First-principles data

PdCoFeV [Pmmm, orthorhombic] by DFT (PBEsol) (remark: doubtful) → bulk modulus K 215 GPa
LaCu [P63/mmc] by HSEsol → calculated band gap 0.00 eV
Si₃Cr₂C₂N₃ [R3m, rhombohedral], P = 16 GPa by DFT (PBEsol) → cell volume per atom 7.6 Å3/atom
Ag8Cd [I4/mmm] by DFT (PBEsol) → cell volume per atom 16.9 Å3/atom
A15 IrV₃ by LDA (VWN) → mean density of states in a window of roughly ±0.2 eV centred on EF 0.687 states/eV per atom
CrCa₂P₃ [P-1, triclinic] by DFT (PBEsol) → ΔHf -0.81 eV/atom
ordered LaPd₂Ga₀.₅Al₁.₅ [P-4m2, tetragonal], [001] axis strained uniaxially by -2.4% by MS-PBEl → mean density of states in a window of roughly ±0.2 eV centred on EF 0.612 states/eV per atom, uniaxial stress (+ tensile, − compressive) -1.334 GPa
AgTaHf [P4/nmm, tetragonal] by HSE06 hybrid DFT → cell volume per atom 19.0 Å3/atom
GaV₂C [P6₃/mmc, hexagonal] by r2SCAN meta-GGA → a 2.917 angstrom, c lattice constant 12.79 angstrom, density 6.471 g/cm³, mean NN distance 2.180 angstrom, shortest Ga nearest-neighbour distance 2.692 angstrom, longest Ga–X distance (X = first-shell neighbor) 2.917 angstrom; vs measured: a = 2.937, c = 12.875 Å (295 K, powder XRD), density 6.39 g/cm³ (theoretical density from lattice parameters)
Ti3Mn8Al [P3m1] by r2SCAN meta-GGA → mean density of states in a window of roughly ±0.4 eV centred on EF 1.066 states/eV per atom
I3F [Cmc21] by r2SCAN+D3(BJ) → cell volume per atom 36.1 Å3/atom
SnCoIrCu [F-43m, cubic] by SevenNet-0 (machine-learned potential) → lowest optical phonon frequency at Γ (imaginary shown as negative) 78.94 cm⁻¹